DFT results

With PBE0, we obtain for zirconium(IV) oxide in C2/m, monoclinic (on the lattice of TiO2) (remark: doubtful: a control may not isolate what it is meant to, or may not be quite as described) a computed direct gap Eg,dir of 6.366 eV. In the lab, unstrained ZrO2 (monoclinic, P21/c) shows a smallest direct gap of 5.3 eV (electron energy loss spectroscopy).
Calculations on Lu2ScAlO6 in P4/mmm with MACE-MPA-0 (machine-learned potential) (remark: without LO-TO splitting) yield a highest phonon wavenumber at q = 0 (without LO–TO splitting) of 856 cm⁻¹.
Calculations on MoPd2NiGe2 in P-4m2, tetragonal (-2.4% biaxial strain in the (100) plane, other dimensions held) with r²SCAN (remark: doubtful: the cells may differ in a second way, such as a distortion that only some of them made, so their differences needn't come from the stated change) yield a DOS within ~0.2 eV of EF of 0.911 states/eV per atom and a strain energy Es of 21.85 meV/atom.
Calculations on TaW2 in Fmmm, orthorhombic (+1.2% uniaxial strain along [001]) with EAM (force field) yield an average volume per atom of 16.5 Å³/atom.
Calculations on β-gallium monosulfide in P63/mmc, hexagonal with PBE+D3 yield a computed band gap of 1.54 eV. Measurements on GaS (P63/mmc) find a band gap of 2.5 eV.
Calculations on defect chalcopyrite cadmium selenogallate (+2% biaxial strain in the (110) plane, other dimensions held) with PBEsol yield a hole effective mass mh* harmonically averaged over directions of 0.290 mₑ, a strain energy Es of 4.830 meV/atom and a direction-averaged in-plane stress σip (positive for tension) of 1.647 GPa.
With PBE, we obtain for SrSn2Si2 in P-3m1 (on the lattice of SrAl2Si2) a computed band gap of 0.00 eV.
With MACE-MPA-0 (machine-learned potential), we obtain for ordered YPtAs0.5Sb0.5 in R3m, rhombohedral an average volume per atom of 23.0 Å³/atom.
Calculations on ZrSi5N8 in I-4, tetragonal (+0.75% biaxial strain in the (001) plane) with GFN1-xTB (tight binding) yield a strain energy Es of 0.852 meV/atom and a direction-averaged in-plane stress σip (positive for tension) of 1.636 GPa.
Calculations on CSi7 in Amm2, orthorhombic with PBEsol yield an average volume per atom of 17.3 Å³/atom.
Calculations on Al3PAs2 in P3m1 (+1.5% shear strain between [11-20] and [0001]) with GLLB-SC yield a hole effective mass mh* harmonically averaged over directions of 0.315 mₑ.
Calculations on ordered Sn1.5Ge0.5C in I-4m2, tetragonal (+1% uniaxial strain along [110]) with PET-OMAD-S (machine-learned potential) yield a strain energy Es of 0.610 meV/atom and a σ (uniaxial, tension positive) of 0.999 GPa.